Relaxed structures from a DFT study of Er on Ge's site in GeO2 (P42/mnm)

They can include metastable forms and reference structures, such as a clean host or a free molecule. Learned potentials proposed many of the starting structures, and made any amorphous part.

A periodic cell (ErGe31O64, charge -1), relaxed in r2SCAN with forces of up to 0.28 eV/Å left:
96
Lattice="0 8.8233 -5.7402 8.8233 0 -5.7402 -8.8233 0 -5.7402" pbc="T T T"
O 0.927 7.89 -15.554
O -1.369 7.46 -14.338
O 0.854 3.551 -12.924
O -0.86 5.268 -12.91
Ge -2.206 6.619 -12.911
Ge 2.215 6.608 -12.911
O -3.56 7.963 -12.908
O 0.865 7.957 -12.879
O 5.272 7.969 -12.925
O -1.334 3.036 -11.482
Ge 0 4.398 -11.482
O 1.357 5.742 -11.483
O -3.066 5.756 -11.483
O 7.345 7.354 -11.482
O -5.797 7.496 -11.483
O -1.352 7.475 -11.482
O 3.081 7.468 -11.483
O -3.554 3.554 -10.055
O -5.267 5.27 -10.057
O -0.86 5.268 -10.055
Ge -2.207 6.619 -10.054
Ge 2.216 6.608 -10.055
O -3.56 7.963 -10.057
O 0.865 7.957 -10.086
Ge -2.21 2.211 -10.018
Ge 2.245 2.248 -10.038
O 0.854 3.55 -10.04
O 5.267 3.556 -10.04
O 3.557 5.269 -10.041
Ge -6.61 6.609 -10.015
Ge 6.577 6.579 -10.04
O 5.271 7.968 -10.039
O -0.925 0.926 -9.83
Ge -0.003 0.002 -8.551
O -3.12 1.383 -8.586
O 1.365 1.366 -8.598
O 5.704 1.384 -8.64
O -5.747 3.079 -8.63
O -1.385 3.121 -8.586
O 3.076 3.079 -8.595
O 7.439 3.12 -8.639
Ge -4.411 4.412 -8.614
Ge 0 4.412 -8.613
Ge 4.412 4.412 -8.612
O -7.436 5.699 -8.584
O -3.077 5.747 -8.629
O 1.388 5.698 -8.641
O 5.747 5.747 -8.596
O -5.702 7.439 -8.585
O 3.121 7.439 -8.64
O -1.37 7.46 -8.628
O 0.926 7.889 -7.411
O -5.274 0.858 -7.185
O 3.557 0.861 -7.169
Ge -6.578 2.249 -7.187
Ge -2.218 2.217 -7.172
Ge 2.204 2.205 -7.172
Ge 6.613 2.21 -7.206
O -3.558 3.556 -7.184
O 0.859 3.558 -7.168
O 5.269 3.554 -7.17
O -5.267 5.268 -7.184
O -0.855 5.276 -7.186
O 3.556 5.27 -7.168
Ge -2.246 6.58 -7.185
Ge 2.213 6.609 -7.21
O -0.868 0.869 -7.138
Ge -4.428 0.003 -5.743
Ge 0 0 -5.742
Ge 4.426 -0.001 -5.742
O 5.788 1.333 -5.742
O -3.082 1.357 -5.743
O 1.35 1.351 -5.742
O -7.348 1.478 -5.742
O -5.71 3.116 -5.742
O -1.358 3.083 -5.743
O 3.065 3.067 -5.742
Ge -4.412 4.413 -5.742
Ge -0.003 4.427 -5.743
Ge 4.413 4.41 -5.742
O -3.114 5.708 -5.742
O 1.331 5.791 -5.742
Er 0.017 8.809 -5.742
O -5.274 0.857 -4.3
O -0.868 0.869 -4.346
O 3.556 0.861 -4.316
Ge -2.217 2.218 -4.315
Ge 2.204 2.206 -4.313
O 0.858 3.557 -4.316
O -0.855 5.275 -4.299
Ge -4.412 0.001 -2.872
Ge -0.002 0.002 -2.933
Ge 4.41 0.001 -2.872
O 1.365 1.366 -2.886
Ge -0.001 4.412 -2.872
O -0.926 0.925 -1.655

A periodic cell (ErGe31O64, charge +1), relaxed in r2SCAN with forces of up to 0.33 eV/Å left:
96
Lattice="0 8.8233 -5.7402 8.8233 0 -5.7402 -8.8233 0 -5.7402" pbc="T T T"
O 1.069 8.313 -15.831
O 1.31 5.85 -14.41
O -1.29 7.45 -14.391
O 0.871 3.487 -12.937
O -0.826 5.255 -12.916
Ge -2.17 6.631 -12.928
Ge 2.199 6.625 -12.932
O 5.305 7.938 -12.915
O -3.525 7.986 -12.928
O 0.857 7.976 -12.914
O 2.924 2.921 -11.472
O -1.306 3.016 -11.487
Ge 0.021 4.388 -11.481
Ge 4.348 4.377 -11.481
Ge -4.416 4.467 -11.507
O 1.35 5.734 -11.503
O -3.042 5.766 -11.5
O -5.711 7.47 -11.503
O -1.322 7.466 -11.492
O 3.078 7.452 -11.498
Ge -4.383 8.82 -11.466
Ge 4.439 8.792 -11.483
O 1.45 0.703 -10.904
O 5.181 3.515 -10.059
O -3.562 3.572 -10.088
O -0.841 5.244 -10.059
O 3.495 5.225 -10.057
O -5.248 5.275 -10.052
Ge -6.513 6.612 -10.074
Ge -2.174 6.614 -10.059
Ge 2.203 6.604 -10.064
O 0.872 7.949 -10.091
Ge -2.255 2.275 -9.99
O 0.844 3.455 -10.045
Ge 6.554 6.517 -10.045
O -3.525 7.947 -10.043
O 5.291 7.948 -10.039
Ge 2.241 2.139 -9.914
O -0.934 1.033 -9.723
O -5.712 3.094 -8.696
O 7.362 3.229 -8.679
Ge 0.027 8.803 -8.678
O -3.155 1.406 -8.576
O 5.744 1.383 -8.627
O 3.067 3.074 -8.567
O -1.441 3.173 -8.556
Ge -4.391 4.419 -8.62
Ge 0.011 4.391 -8.607
Ge 4.382 4.419 -8.613
O -3.069 5.725 -8.636
O 1.347 5.739 -8.636
O 5.745 5.743 -8.59
O -5.72 7.47 -8.607
O -1.358 7.456 -8.609
O 3.082 7.466 -8.644
Ge -4.354 8.821 -8.592
Ge 4.411 8.815 -8.617
Ge -0.04 0.087 -8.51
O 1.368 1.358 -8.476
Ge -6.507 2.263 -7.327
O 0.852 7.986 -7.269
O -5.317 0.836 -7.155
Ge -2.235 2.226 -7.156
Ge 6.596 2.302 -7.246
O -3.643 3.514 -7.162
O 0.872 3.567 -7.153
O 5.239 3.562 -7.165
O -5.346 5.208 -7.197
O -0.845 5.257 -7.189
O 3.526 5.293 -7.186
Ge -2.242 6.509 -7.19
Ge 2.147 6.679 -7.204
O -0.896 0.881 -7.103
O 3.614 0.871 -7.148
Ge 2.238 2.223 -7.125
Er 8.284 0.192 -5.82
O 5.933 1.251 -5.758
O -3.164 5.678 -5.753
Ge 0.001 0.009 -5.737
O 1.371 1.34 -5.735
O -3.081 1.355 -5.738
O -1.376 3.097 -5.741
O 3.08 3.094 -5.734
Ge 0 4.431 -5.742
O 1.328 5.835 -5.721
O -1.429 7.221 -5.734
O -5.177 0.875 -4.253
O -0.847 0.871 -4.349
O 3.606 0.872 -4.339
Ge -2.21 2.216 -4.32
Ge 2.225 2.204 -4.348
O 0.871 3.558 -4.311
O -0.861 5.261 -4.314
O 1.442 1.324 -2.917
Ge -0.006 4.418 -2.897
O -0.811 1.153 -1.822

A periodic cell (ErGe77O156, charge -1), relaxed in r2SCAN:
234
Lattice="0 13.235 2.8701 -13.235 0 2.8701 8.8233 4.4117 11.4803" pbc="T T T"
O -5.272 0.86 1.431
O -0.86 5.272 1.431
Ge -2.208 2.208 1.468
O -0.922 0.922 1.652
O -7.479 1.354 2.869
O -3.124 1.386 2.903
O 1.369 1.371 2.882
O -11.757 1.481 2.87
O -10.103 3.132 2.87
O -5.754 3.064 2.871
O -1.386 3.123 2.903
Ge -8.798 4.438 2.87
Ge -4.409 4.409 2.87
Ge -0.006 4.42 2.876
O -7.468 5.767 2.87
O -3.064 5.754 2.871
O 1.349 5.764 2.873
O -5.767 7.468 2.87
O -1.354 7.479 2.869
Ge -4.438 8.798 2.87
Ge -0.005 8.834 2.87
O -3.131 10.103 2.87
O -1.482 11.758 2.87
O -9.665 0.869 4.318
Ge -6.621 2.21 4.306
Ge -2.212 2.211 4.314
Ge 2.204 2.206 4.309
Ge -10.98 2.258 4.312
O -12.368 3.573 4.32
O -7.942 3.575 4.314
O -3.562 3.562 4.314
O 0.858 3.562 4.31
O -9.663 5.297 4.313
O -5.276 5.276 4.3
O -0.851 5.29 4.313
Ge -11.028 6.619 4.306
Ge -6.62 6.62 4.311
Ge -2.209 6.621 4.306
Ge 2.203 6.623 4.305
O -3.575 7.941 4.314
O -7.966 7.965 4.305
O 0.857 7.967 4.301
O -9.681 9.681 4.311
O -5.297 9.663 4.313
O -0.869 9.665 4.318
Ge -6.62 11.028 4.306
Ge -2.258 10.981 4.313
O -3.574 12.367 4.32
O 0.924 12.308 4.535
O -5.757 3.063 5.741
O -1.352 3.072 5.747
O 3.066 3.063 5.738
Ge -8.814 4.427 5.743
Ge -4.416 4.417 5.732
Ge 0 4.417 5.741
O -7.476 5.768 5.744
O -3.063 5.757 5.741
O 1.346 5.764 5.74
O -10.173 7.484 5.742
O -5.769 7.476 5.744
O -1.352 7.479 5.744
O 3.059 7.482 5.74
Ge -8.824 8.823 5.741
Ge -4.427 8.813 5.743
Ge 0.003 8.819 5.746
O -11.914 10.21 5.739
O -7.484 10.172 5.742
O -10.211 11.915 5.739
O -5.764 11.886 5.743
Er -13.223 13.224 5.74
Ge -8.835 13.24 5.739
Ge -4.421 13.241 5.746
O -10.151 3.086 5.755
O 1.387 10.109 5.773
O -3.086 10.15 5.755
O -1.372 11.867 5.752
Ge -0.002 13.237 5.806
Ge -6.619 2.206 7.174
Ge -2.206 2.206 7.175
O -7.96 3.561 7.177
O -3.554 3.554 7.161
O 0.862 3.558 7.173
O 5.265 3.554 7.169
O -9.68 5.28 7.177
O -5.275 5.275 7.161
O -0.854 5.274 7.177
O 3.536 5.261 7.167
Ge -6.623 6.623 7.178
Ge -2.206 6.619 7.173
Ge 2.205 6.618 7.175
O 0.848 7.947 7.183
O -7.97 7.969 7.178
O -3.561 7.96 7.177
O -9.684 9.684 7.169
O -5.28 9.68 7.177
O -0.857 9.678 7.181
O 3.558 9.676 7.191
Ge -11.025 11.024 7.208
Ge -6.624 11.032 7.176
Ge -2.206 11.031 7.179
Ge 2.211 11.023 7.184
O -7.968 12.377 7.171
O -3.562 12.376 7.181
O 0.862 12.372 7.227
O -5.291 14.086 7.183
O -0.864 14.098 7.227
O -5.76 3.061 8.6
O -1.34 3.06 8.603
O 3.066 3.06 8.606
Ge -8.826 4.413 8.608
Ge -4.411 4.412 8.581
Ge 0.005 4.412 8.609
Ge 4.407 4.416 8.604
O -7.484 5.765 8.604
O -3.061 5.76 8.599
O 1.352 5.758 8.611
O 5.701 5.796 8.579
O -5.766 7.484 8.604
O -1.35 7.478 8.612
O 3.07 7.471 8.61
Ge -8.832 8.831 8.613
Ge -4.413 8.826 8.608
Ge 0.001 8.82 8.612
Ge 4.42 8.815 8.609
O -7.482 10.175 8.611
O -3.063 10.169 8.608
O 1.354 10.162 8.617
O -10.111 11.848 8.643
O -5.765 11.889 8.61
O -1.352 11.887 8.621
O 3.072 11.881 8.617
Ge -8.819 13.231 8.616
Ge -4.417 13.235 8.612
Ge -0.001 13.234 8.64
Ge 4.414 13.234 8.612
O -7.478 14.587 8.614
O -3.072 14.587 8.617
O 1.348 14.586 8.621
O -3.549 3.549 9.994
O 0.879 3.562 10.037
O -5.274 5.275 9.994
O -0.851 5.27 10.04
O 3.555 5.269 10.049
Ge -6.623 6.623 10.038
Ge -2.207 6.616 10.042
Ge 2.211 6.615 10.045
Ge 6.616 6.619 10.014
O -7.97 7.97 10.03
O -3.554 7.97 10.039
O 0.867 7.966 10.043
O -5.261 9.699 10.037
O -0.851 9.687 10.043
O 3.558 9.677 10.044
Ge -6.618 11.029 10.045
Ge -2.206 11.027 10.047
Ge 2.212 11.023 10.043
O -3.558 12.373 10.043
O 5.268 12.367 10.043
O -5.274 14.089 10.047
O 3.548 14.085 10.043
Ge 2.207 15.441 10.047
O 5.273 7.961 10.051
O -7.947 12.386 10.053
O 0.863 12.372 10.059
O -9.678 14.093 10.051
O -0.858 14.093 10.059
Ge -4.413 4.412 11.415
O -5.796 7.534 11.449
Ge 0.008 4.406 11.474
Ge 4.422 4.408 11.481
O 5.794 5.735 11.481
O -3.042 5.782 11.469
O 1.352 5.761 11.478
O 7.5 7.441 11.481
O -1.326 7.497 11.465
O 3.073 7.474 11.478
Ge -4.416 8.828 11.475
Ge 0.015 8.834 11.477
Ge 4.414 8.821 11.479
O -7.471 10.165 11.48
O -3.06 10.168 11.477
O 1.357 10.17 11.476
O 5.762 10.162 11.478
O -5.758 11.883 11.481
O -1.349 11.89 11.48
O 3.064 11.878 11.476
Ge -4.412 13.23 11.479
Ge 0.005 13.23 11.488
Ge 4.402 13.22 11.478
O -7.478 14.584 11.482
O -3.06 14.575 11.474
O 1.345 14.583 11.479
O 5.738 14.56 11.466
O -5.333 5.333 12.698
O -0.84 5.279 12.901
Ge 2.207 6.619 12.914
Ge -2.156 6.668 12.908
O -3.543 7.983 12.903
O 0.884 7.984 12.907
O 5.271 7.965 12.91
O -5.269 9.681 12.92
O -0.837 9.706 12.906
O 3.554 9.681 12.915
Ge -6.615 11.024 12.915
Ge -2.203 11.026 12.914
Ge 2.209 11.026 12.91
Ge 6.616 11.028 12.914
O -3.562 12.356 12.907
O 0.864 12.37 12.92
O 5.251 12.35 12.908
O -5.27 14.086 12.91
O -0.849 14.084 12.906
O 3.529 14.072 12.906
O 7.956 14.075 12.901
Ge -6.617 15.441 12.912
Ge -2.2 15.436 12.906
Ge 2.209 15.437 12.914
Ge 6.567 15.391 12.908
O 5.251 16.777 12.902
O -5.761 11.884 14.348
O -1.348 11.893 14.35
Ge -4.406 13.227 14.344
Ge -0.002 13.237 14.35
O -3.023 14.52 14.317
O 1.342 14.583 14.35
O -5.783 16.277 14.339
O -1.285 16.259 14.317
Ge -4.408 8.813 14.351
O -3.058 10.169 14.351
O 3.066 16.293 14.351
O -3.487 16.719 15.556
O -3.552 12.375 15.79
Ge -2.2 15.435 15.75
O 0.859 16.787 15.791

A periodic cell (ErGe31O64, charge -1), relaxed in r2SCAN with forces of up to 0.34 eV/Å left:
96
Lattice="0 8.8233 -5.7402 8.8233 0 -5.7402 -8.8233 0 -5.7402" pbc="T T T"
O 0.91 7.892 -15.614
O -1.348 7.436 -14.329
Ge -4.399 8.808 -14.344
Ge 0.028 8.793 -14.287
O 0.867 3.525 -12.921
O -0.845 5.246 -12.896
Ge -2.191 6.601 -12.904
Ge 2.231 6.589 -12.903
O -3.543 7.945 -12.905
O 0.878 7.932 -12.871
O 5.283 7.94 -12.922
O -1.303 2.995 -11.474
Ge -4.418 4.415 -11.475
Ge 0.022 4.377 -11.475
O -3.054 5.74 -11.474
O 1.377 5.719 -11.474
O -5.763 7.467 -11.473
O -1.338 7.457 -11.474
O 3.092 7.453 -11.474
Ge -4.411 8.804 -11.474
Ge 0.01 8.811 -11.475
Ge 4.446 8.796 -11.475
O -3.554 3.537 -10.058
O -0.846 5.246 -10.053
O 0.878 7.932 -10.079
Ge -2.213 2.214 -9.997
Ge 2.263 2.22 -10.032
O 0.868 3.526 -10.028
O 5.27 3.535 -10.034
O -5.258 5.264 -10.041
O 3.571 5.257 -10.03
Ge -6.618 6.614 -10.018
Ge -2.191 6.601 -10.044
Ge 2.231 6.589 -10.044
Ge 6.598 6.554 -10.03
O -3.542 7.944 -10.044
O 5.285 7.942 -10.027
O -0.923 0.943 -9.75
Ge 0.029 8.793 -8.663
O 1.398 1.331 -8.588
O -3.118 1.376 -8.573
O 5.707 1.374 -8.634
O -5.736 3.064 -8.62
O -1.391 3.129 -8.572
O 3.086 3.063 -8.589
O 7.431 3.131 -8.638
Ge -8.81 4.396 -8.604
Ge -4.402 4.396 -8.605
Ge 0.012 4.397 -8.605
Ge 4.422 4.396 -8.602
O -7.433 5.697 -8.581
O -3.058 5.721 -8.622
O 1.387 5.699 -8.626
O 5.765 5.722 -8.588
O -5.714 7.444 -8.581
O -1.347 7.436 -8.618
O 3.114 7.441 -8.628
Ge -4.399 8.807 -8.605
O 0.915 7.899 -7.334
O -5.252 0.84 -7.174
O 3.589 0.853 -7.154
Ge -6.562 2.219 -7.177
Ge -2.2 2.197 -7.16
Ge 2.221 2.187 -7.165
Ge 6.61 2.214 -7.211
O -3.551 3.536 -7.174
O 0.866 3.53 -7.166
O 5.27 3.538 -7.151
O -5.25 5.26 -7.178
O -0.835 5.258 -7.174
O 3.564 5.266 -7.169
Ge -2.226 6.552 -7.179
Ge 2.205 6.615 -7.191
O -0.845 0.852 -7.131
Er 8.709 0.105 -5.735
O -3.062 1.335 -5.734
O 1.374 1.326 -5.735
O 5.847 1.283 -5.735
O -7.323 1.436 -5.733
O -5.707 3.104 -5.735
O -1.347 3.068 -5.733
O 3.069 3.061 -5.734
Ge -4.4 4.394 -5.735
Ge 0.017 4.405 -5.734
O -3.096 5.687 -5.733
O 1.362 5.75 -5.735
O -1.455 7.325 -5.735
O -5.25 0.841 -4.295
O -0.846 0.851 -4.338
O 3.59 0.854 -4.316
Ge -2.201 2.196 -4.306
Ge 2.222 2.188 -4.304
O 0.866 3.53 -4.303
O -0.833 5.259 -4.294
O 1.399 1.332 -2.882
O -0.917 0.948 -1.72

A periodic cell (ErGe31O64, charge -1), relaxed in HSE06:
96
Lattice="0 8.8233 -5.7402 8.8233 0 -5.7402 -8.8233 0 -5.7402" pbc="T T T"
O 0.925 7.895 -15.54
O -1.377 7.451 -14.337
O 0.852 3.557 -12.924
O -0.858 5.26 -12.909
Ge -2.206 6.619 -12.913
Ge 2.216 6.607 -12.911
O -3.568 7.965 -12.908
O 0.858 7.964 -12.876
O 5.265 7.971 -12.925
O -1.329 3.023 -11.483
Ge 0 4.399 -11.482
O 1.362 5.748 -11.482
O -3.063 5.76 -11.483
O 7.33 7.336 -11.483
O -5.808 7.5 -11.482
O -1.359 7.468 -11.483
O 3.074 7.463 -11.483
O -3.556 3.556 -10.056
O -5.266 5.268 -10.058
O -0.858 5.26 -10.056
Ge -2.206 6.619 -10.053
Ge 2.216 6.607 -10.055
O -3.568 7.965 -10.057
O 0.858 7.964 -10.089
Ge -2.206 2.205 -10.014
Ge 2.252 2.255 -10.039
O 0.852 3.557 -10.04
O 5.263 3.56 -10.038
O 3.56 5.265 -10.038
Ge -6.615 6.614 -10.012
Ge 6.569 6.572 -10.04
O 5.265 7.97 -10.04
O -0.922 0.923 -9.814
O -3.115 1.385 -8.584
O 1.373 1.375 -8.598
O 5.709 1.385 -8.641
O -5.749 3.077 -8.629
O -1.386 3.115 -8.584
O 3.075 3.077 -8.596
O 7.437 3.115 -8.641
Ge -4.411 4.412 -8.614
Ge 0 4.412 -8.613
Ge 4.412 4.412 -8.611
O -7.435 5.705 -8.583
O -3.076 5.748 -8.628
O 1.388 5.705 -8.642
O 5.748 5.748 -8.597
O -5.707 7.437 -8.583
O 3.116 7.437 -8.642
O -1.377 7.451 -8.628
Ge -0.003 0.002 -8.547
O 0.925 7.895 -7.425
O -5.267 0.855 -7.185
O 3.564 0.859 -7.169
Ge -2.218 2.218 -7.171
Ge 2.204 2.205 -7.173
Ge 6.618 2.205 -7.211
Ge -6.571 2.255 -7.186
O -3.56 3.559 -7.187
O 0.857 3.566 -7.168
O 5.267 3.556 -7.169
O -5.263 5.264 -7.187
O -0.853 5.269 -7.185
O 3.557 5.268 -7.167
Ge -2.254 6.572 -7.185
Ge 2.209 6.614 -7.213
O -0.86 0.861 -7.136
Ge -4.426 0.003 -5.742
Ge 0 0 -5.742
Ge 4.425 -0.001 -5.742
O 5.801 1.328 -5.742
O -3.076 1.362 -5.742
O 1.357 1.358 -5.742
O -7.333 1.494 -5.742
O -5.703 3.123 -5.742
O -1.363 3.077 -5.743
O 3.062 3.063 -5.742
Ge -4.412 4.412 -5.742
Ge -0.003 4.426 -5.742
Ge 4.413 4.41 -5.742
O -3.121 5.701 -5.742
O 1.325 5.806 -5.742
Er 0.014 8.81 -5.742
O -5.267 0.855 -4.3
O -0.86 0.861 -4.349
O 3.564 0.859 -4.316
Ge -2.218 2.218 -4.314
Ge 2.204 2.205 -4.312
O 0.857 3.566 -4.317
O -0.854 5.268 -4.3
Ge -4.412 0.001 -2.872
Ge -0.002 0.002 -2.938
Ge 4.411 0.001 -2.872
O 1.373 1.376 -2.887
Ge -0.001 4.412 -2.872
O -0.923 0.923 -1.671

A periodic cell (ErGe31O64, net moment 1 μB), relaxed in HSE06 with forces of up to 0.11 eV/Å left:
96
Lattice="0 8.8233 -5.7402 8.8233 0 -5.7402 -8.8233 0 -5.7402" pbc="T T T"
O 0.909 7.913 -15.59
O -1.325 7.443 -14.351
O 0.863 3.55 -12.934
O -0.853 5.247 -12.909
Ge -2.195 6.611 -12.911
Ge 2.211 6.613 -12.918
O -3.547 7.965 -12.914
O 0.846 7.977 -12.881
O 5.273 7.96 -12.934
O -1.291 2.968 -11.486
Ge 0.017 4.394 -11.485
Ge 4.401 4.422 -11.481
O -3.062 5.756 -11.485
O 1.361 5.752 -11.491
O -5.79 7.483 -11.47
O -1.349 7.457 -11.482
O 3.071 7.462 -11.491
Ge 4.43 8.806 -11.485
O -3.556 3.556 -10.07
O -5.241 5.241 -10.052
O -0.857 5.239 -10.065
Ge -2.199 6.607 -10.052
Ge 2.218 6.606 -10.053
O -3.559 7.96 -10.053
O 0.868 7.955 -10.084
Ge -2.238 2.238 -9.994
Ge 2.265 2.248 -10.049
O 0.861 3.546 -10.038
O 5.251 3.572 -10.041
O 3.55 5.273 -10.038
Ge -6.534 6.534 -10.044
Ge 6.575 6.558 -10.05
O 5.278 7.963 -10.038
O -0.948 0.95 -9.725
O 5.683 1.409 -8.651
O 7.414 3.14 -8.651
Ge 0.023 8.8 -8.679
O 1.381 1.325 -8.611
O -3.131 1.401 -8.574
O -5.737 3.068 -8.626
O -1.402 3.132 -8.574
O 3.069 3.065 -8.598
Ge -4.397 4.396 -8.602
Ge 0.004 4.41 -8.612
Ge 4.4 4.423 -8.616
O -3.068 5.737 -8.626
O 1.368 5.731 -8.634
O -7.465 5.754 -8.618
O 5.759 5.755 -8.598
O -1.358 7.431 -8.628
O -5.753 7.465 -8.617
O 3.093 7.455 -8.634
Ge 4.414 8.819 -8.613
Ge -0.055 0.056 -8.477
O 0.885 7.939 -7.326
O -5.259 0.842 -7.18
O 3.577 0.854 -7.168
Ge -6.562 2.229 -7.185
Ge -2.233 2.233 -7.16
Ge 2.212 2.195 -7.171
Ge 6.584 2.239 -7.234
O 0.858 3.547 -7.173
O -3.567 3.567 -7.173
O 5.262 3.561 -7.171
O -5.274 5.273 -7.201
O -0.842 5.259 -7.18
O 3.548 5.275 -7.174
Ge -2.229 6.562 -7.185
Ge 2.171 6.652 -7.205
O -0.88 0.88 -7.09
Er 8.608 0.213 -5.778
Ge 4.41 4.414 -5.761
Ge -4.41 0.002 -5.741
Ge -0.002 0.003 -5.719
O 1.366 1.349 -5.742
O 5.857 1.291 -5.745
O -7.318 1.44 -5.731
O -3.081 1.369 -5.737
O -5.714 3.122 -5.748
O -1.368 3.081 -5.737
O 3.068 3.062 -5.745
Ge -0.002 4.41 -5.741
O -3.123 5.713 -5.748
O 1.34 5.79 -5.73
O -1.441 7.317 -5.731
O -5.263 0.849 -4.304
O -0.855 0.855 -4.345
O 3.585 0.857 -4.325
Ge -2.217 2.217 -4.316
Ge 2.217 2.199 -4.312
O 0.864 3.559 -4.313
O -0.85 5.262 -4.304
Ge -4.4 0.008 -2.878
O 1.392 1.358 -2.888
Ge -0.008 4.4 -2.878
O -0.96 0.961 -1.784

A periodic cell (ErGe31O64, charge +1), relaxed in HSE06 with forces of up to 0.11 eV/Å left:
96
Lattice="0 8.8233 -5.7402 8.8233 0 -5.7402 -8.8233 0 -5.7402" pbc="T T T"
O 1.082 8.342 -15.786
O 1.327 5.845 -14.411
O -1.303 7.453 -14.385
O 0.874 3.495 -12.943
O -0.821 5.247 -12.924
Ge -2.169 6.634 -12.932
Ge 2.198 6.625 -12.938
O 5.297 7.941 -12.916
O -3.541 7.986 -12.927
O 0.849 7.989 -12.915
O 2.906 2.897 -11.472
O -1.298 3.006 -11.494
Ge 0.025 4.385 -11.484
Ge 4.363 4.394 -11.479
Ge -4.398 4.459 -11.514
O 1.348 5.742 -11.506
O -3.033 5.767 -11.503
O 3.067 7.448 -11.5
O -5.725 7.478 -11.498
O -1.327 7.46 -11.496
Ge -4.389 8.822 -11.467
Ge 4.43 8.795 -11.485
O 1.444 0.681 -10.843
O 5.177 3.524 -10.058
O -3.555 3.575 -10.085
O -0.838 5.236 -10.061
O 3.496 5.219 -10.061
O -5.231 5.269 -10.062
Ge -6.493 6.593 -10.071
Ge -2.172 6.619 -10.064
Ge 2.201 6.601 -10.066
O 0.87 7.958 -10.093
Ge -2.252 2.274 -9.988
O 0.842 3.462 -10.041
Ge 6.548 6.516 -10.043
O -3.53 7.948 -10.048
O 5.281 7.949 -10.045
Ge 2.241 2.136 -9.91
O -0.944 1.028 -9.712
O -5.709 3.098 -8.7
O 7.381 3.2 -8.683
Ge 0.025 8.803 -8.685
O -3.152 1.409 -8.573
O 5.744 1.392 -8.633
O 3.066 3.067 -8.566
O -1.441 3.164 -8.552
Ge -4.387 4.422 -8.617
Ge 0.009 4.394 -8.609
Ge 4.376 4.418 -8.615
O -3.07 5.722 -8.634
O 1.353 5.74 -8.638
O 5.749 5.745 -8.597
O -1.365 7.442 -8.618
O -5.715 7.455 -8.608
O 3.082 7.454 -8.647
Ge -4.35 8.821 -8.592
Ge 4.412 8.812 -8.619
Ge -0.045 0.106 -8.498
O 1.365 1.387 -8.46
Ge -6.492 2.281 -7.331
Ge 6.602 2.294 -7.251
O 0.856 7.993 -7.296
O -5.318 0.836 -7.164
Ge -2.242 2.228 -7.155
O -3.651 3.517 -7.159
O 5.252 3.565 -7.173
O -5.339 5.204 -7.194
O -0.847 5.257 -7.188
O 3.541 5.283 -7.184
Ge -2.249 6.506 -7.197
Ge 2.142 6.689 -7.21
O -0.891 0.882 -7.095
O 3.615 0.862 -7.149
Ge 2.236 2.23 -7.117
O 0.868 3.584 -7.148
Er 8.301 0.18 -5.81
O 5.936 1.259 -5.756
O -3.162 5.674 -5.753
Ge 0.001 0.005 -5.735
O -3.081 1.357 -5.739
O 1.373 1.351 -5.733
O -1.388 3.093 -5.741
O 3.086 3.087 -5.734
Ge -0.001 4.434 -5.744
O 1.331 5.856 -5.722
O -1.461 7.215 -5.738
O -0.841 0.861 -4.355
Ge 2.221 2.204 -4.354
O 3.603 0.862 -4.335
Ge -2.214 2.216 -4.323
O 0.871 3.576 -4.317
O -0.859 5.26 -4.315
O -5.168 0.872 -4.246
O 1.439 1.363 -2.915
Ge -0.008 4.417 -2.899
O -0.841 1.107 -1.828

A periodic cell (ErGe31O64, charge +1), relaxed in DD-RSH-CAM with forces of up to 0.13 eV/Å left:
96
Lattice="0 8.8233 -5.7402 8.8233 0 -5.7402 -8.8233 0 -5.7402" pbc="T T T"
O 1.084 8.357 -15.753
O -1.315 7.455 -14.378
O 0.877 3.505 -12.947
O -0.818 5.243 -12.928
Ge -2.17 6.635 -12.932
Ge 2.199 6.624 -12.939
O 5.289 7.942 -12.919
O -3.55 7.988 -12.927
O 0.845 7.996 -12.914
O -1.298 3.004 -11.497
Ge 0.024 4.385 -11.486
Ge 4.373 4.403 -11.479
Ge -4.389 4.453 -11.517
O 1.349 5.746 -11.507
O -3.029 5.768 -11.504
O 3.062 7.445 -11.502
O -5.735 7.483 -11.496
O -1.333 7.457 -11.497
Ge 4.427 8.795 -11.486
O 1.439 0.683 -10.806
O 5.176 3.531 -10.058
O -3.55 3.576 -10.084
O -0.835 5.233 -10.061
O 3.5 5.216 -10.062
O -5.221 5.264 -10.066
Ge -6.481 6.581 -10.07
Ge -2.174 6.619 -10.067
Ge 2.201 6.599 -10.068
O -3.534 7.951 -10.05
O 0.867 7.963 -10.096
Ge -2.249 2.271 -9.987
O 0.842 3.47 -10.039
Ge 6.544 6.517 -10.041
O 5.271 7.95 -10.046
Ge 2.244 2.136 -9.902
O -0.95 1.019 -9.71
O -5.706 3.102 -8.705
O 7.393 3.182 -8.684
O -7.485 5.843 -8.671
Ge 0.022 8.804 -8.693
O -3.146 1.41 -8.571
O 5.744 1.396 -8.637
O 3.068 3.063 -8.563
O -1.437 3.155 -8.552
Ge -4.383 4.422 -8.618
Ge 0.007 4.396 -8.609
Ge 4.376 4.416 -8.616
O -3.07 5.722 -8.633
O 1.357 5.743 -8.64
O 5.752 5.747 -8.599
O -5.714 7.448 -8.61
O -1.371 7.433 -8.624
O 3.08 7.45 -8.648
Ge -4.351 8.822 -8.594
Ge 4.411 8.813 -8.62
Ge -0.046 0.117 -8.489
O 1.364 1.402 -8.451
Ge -6.485 2.291 -7.339
Ge 6.604 2.288 -7.254
O 0.861 7.993 -7.318
O -5.313 0.84 -7.17
O 3.615 0.856 -7.15
Ge -2.246 2.23 -7.154
O -3.651 3.522 -7.159
O 5.258 3.567 -7.176
O -5.33 5.202 -7.193
O -0.85 5.254 -7.187
O 3.551 5.276 -7.184
Ge -2.254 6.506 -7.2
Ge 2.144 6.69 -7.214
O -0.888 0.883 -7.09
Ge 2.234 2.233 -7.114
O 0.865 3.593 -7.146
Er 8.314 0.159 -5.807
O 5.933 1.269 -5.756
O -3.159 5.673 -5.753
Ge -4.391 0 -5.728
Ge 0.001 0.004 -5.735
O -3.081 1.361 -5.739
O 1.376 1.36 -5.731
O -5.927 2.883 -5.733
O -1.393 3.088 -5.74
O 3.086 3.083 -5.734
Ge -0.003 4.435 -5.744
O 1.336 5.864 -5.724
O -1.484 7.212 -5.739
O -0.84 0.856 -4.358
Ge 2.222 2.206 -4.356
O 3.602 0.857 -4.334
Ge -2.216 2.216 -4.325
O 0.869 3.585 -4.321
O -0.859 5.258 -4.315
O -5.168 0.867 -4.244
O 1.438 1.381 -2.916
Ge -0.009 4.417 -2.901
O -0.858 1.08 -1.827
